crystal & space group & system & functional & calculated band gap E$_{g}$ [eV] & measured \\
\hline
Na3As-type sodium antimonide & - & - & revPBE & 0.55 & band gap = 1.1 eV (hexagonal, n-type photocathode) \\
GaAl$_{2}$P$_{2}$Sb & I$\bar{4}$m2 & on the lattice of GaAl2P2As & GGA-PBEsol & 0.69 & - \\
Ti$_{2}$CuAl & I4/mmm & - & GGA-PBEsol & 0.00 & - \\
gallium(III) nitride & - & -2% uniaxial strain along [0001] & HSE06@PBE & 3.26 & unstrained GaN (2H, P63mc): band gap = 3.39 eV (300 K) \\
GaAl$_{3}$As$_{4}$ & P$\bar{4}$m2 & - & PBE0@PBE & 2.69 & Ga0.25Al0.75As (alloy, F-43m): band gap = 2.0 eV (300 K, indirect, Schottky barrier photoresponse) \\
matlockite (PbFCl) & P4/nmm & - & GGA-PBEsol & 3.35 & band gap = 5.2 eV (single crystal, reflection spectroscopy) \\
Nb$_{2}$CN & P3m1 & - & PW91 & 0.00 & - \\
Rb$_{2}$PtC$_{2}$ & P$\bar{3}$m1 & - & HSE06@PBE & 1.88 & - \\